| crystal | space group | system | theory | result | observed |
|---|---|---|---|---|---|
| BBiO₃ | R3m, no. 160 | wavelength: 1064 | crystal optics for second-harmonic generation (r2SCAN's bands, shifted to HSE06's gap) | Δn at 1064 nm 0.179; short-wavelength phase-matching limit of the SHG output 284 nm | - |
| C₂SiZr₃ | P6₃/mmc, no. 194 | - | r²SCAN | ρ(300 K) for 8 nm × 8 nm wire from r2SCAN 47.2 μΩ cm | - |
| calcium manganese arsenide CaMn₂As₂ | P3̄m1, no. 164 | - | r²SCAN | conduction-band density of states effective mass 2.95 m₀; m*e along the lightest axis 0.98 m₀; effective electron mass mn* in the direction of largest mass 1.11 m₀; energy of the next band above the CBM at the same k-point, relative to the CBM 1.03 eV; hole density-of-states effective mass 0.88 m₀; lowest hole effective mass in any crystal direction 0.34 m₀ | - |
| monoclinic NiP₂ | - | - | DD-r2SCANH | calculated energy gap 0.8 eV | optical gap = 0.73 eV (298 K) |
| PdSbSe | P213 | - | r2SCAN, from the optical spectrum | conduction-electron plasma energy 2.91 eV | - |
| HfOS | P2₁3, no. 198 | - | r2SCAN+rVV10 | ρ 8.29 g/cm^3; signed distance to the hull of all other phases (positive above) -19 meV/atom; cohesion energy 7.06 eV per atom | - |
| LuMg₂O₆Sb | R3, no. 146 | - | r²SCAN | E_form -2.7 eV per atom | - |
| CuLuSSe | P2₁/m, no. 11 | - | r2SCAN+D4 | E_form -1.4 eV per atom | - |
| ZrNbP | Pnma | - | r²SCAN | width of the photon-energy interval showing hyperbolic behaviour 0.00 eV; CIELAB chroma 4; CIELAB L* 79; CIELAB a* -1; b* (yellowness/blueness) 4; plasma energy (minimum over polarisation directions) 3.00 eV | - |
| BaIn2PbBi | I-4m2 | - | r²SCAN | ρ 7.70 g/cm^3; signed distance to the hull of all other phases (positive above) 56 meV/atom; cohesion energy 2.84 eV per atom; DOS at EF 0.35 per eV per atom | - |
| TiPdB | Cmcm | - | r²SCAN | average volume per atom 12 Å³ per atom | - |
| cesium silver iodide Cs₂Ag₃I₇ | Pm, no. 6 | gap: HSE06, wavelength: 589, thickness: 500 | HSE06 (with r2SCAN's spin-orbit coupling added) | calculated band-gap energy (incl. SOC) 1.32 eV; calculated band gap indirectness with SOC (E_dir − Eg) 0.07 eV | - |
| H₆Ni₅O₈ | Im3̄m, no. 229 | - | r²SCAN | average volume per atom 7 Å³ per atom | - |
| strontium zinc antimonide SrZn₂Sb₂ | P3̄m1, no. 164 | - | r2SCAN+rVV10 | plasmonic figure of merit −ε′/ε″ at 300 nm 0.26 | - |
| Rb₂S₄TeZn₂ | C2/m, no. 12 | - | HSE06, on the structure from r2SCAN+rVV10, of the electrons alone, at long wavelengths | n_HSE06 2.258; HSE06-calculated refractive-index anisotropy Δn 0.678 | - |
| scandium molybdenum nitride Sc₂MoN₄ | Fd3̄m, no. 227 | - | r²SCAN | ρ 4.73 g/cm^3; signed distance to the hull of all other phases (positive above) 120 meV/atom; cohesion energy 6.01 eV per atom | - |
| vanadium hydride V₈H₃ | I4̄m2, no. 119 | - | r²SCAN | E_form -0.1 eV per atom | - |
| hemimorphite (Zn₄Si₂O₇(OH)₂·H₂O) | - | - | GW (G0W0@r2SCAN) | calculated energy gap 6.5 eV | - |
| yttrium copper silicide YCuSi | P6₃/mmc, no. 194 | - | PBEsol | average volume per atom 18 Å³ per atom | volume = 18.49 Å³/atom (diffraction) |
| AsCuLaPZn | P3m1, no. 156 | - | r²SCAN | E_form -0.9 eV per atom | - |
| KSrPd3Au | R3m | - | phonons alone in r2SCAN, at 300 K | electron mean free path λ at 300 K (r2SCAN) 17.4 nm | - |
| LaPdSi3 | I4mm | - | linear response in r2SCAN | electron-phonon coupling parameter λel-ph 0.41 | electron–phonon coupling constant = 0.51 (polycrystal, by McMillan's formula, from Tc and Debye temperature) |
| rubidium potassium iodide Rb₂K₂I | P3̄m1, no. 164 | - | r2SCAN+rVV10 | E_form -0.7 eV per atom | - |
| ZrGeO4 | I41/amd | - | r²SCAN | E_form -2.8 eV per atom | - |
| CaI₃O₄Sb₃ | Cm, no. 8 | - | optB86b-vdW | average volume per atom 22 Å³ per atom | - |
| BiNaP₂Se₆ | P2₁, no. 4 | - | HSE06 | calculated energy gap 2.5 eV | - |
| Br₃NaSe₃Zr₂ | P31m, no. 157 | - | G0W0@r2SCAN | min. Eg^dir (G0W0, r2SCAN start) 3.62 eV; energy of the minimum direct gap above Eg in r²SCAN-based G₀W₀ 0.06 eV | - |
| ClCrS | Pmn2₁, no. 31 | - | r2SCAN+rVV10 | net magnetization 1.0 Bohr magnetons per atom | - |
| iridium tin arsenide IrSnAs | Pmn2₁, no. 31 | - | HSE06 | Heyd–Scuseria–Ernzerhof (HSE06) energy gap Eg 0.19 eV | - |
| molybdenum cobalt aluminum germanide MoCo₂Al₂Ge₃ | P1̄, no. 2 | - | r²SCAN | E_form -0.2 eV per atom | - |
| C₂F₃KO₃ | Cm, no. 8 | - | HSE06 | calculated minimum direct band gap 7.91 eV | - |
| Br₄SW | I4, no. 79 | gap: HSE06, wavelength: 589, thickness: 500 | r2SCAN+D4 with independent particles and HSE06's gap, at 589 nm | n at 589 nm (for ħω < direct Eg) 2.66; birefringence Δn at 589 nm for a photon energy below the direct gap 0.278 | - |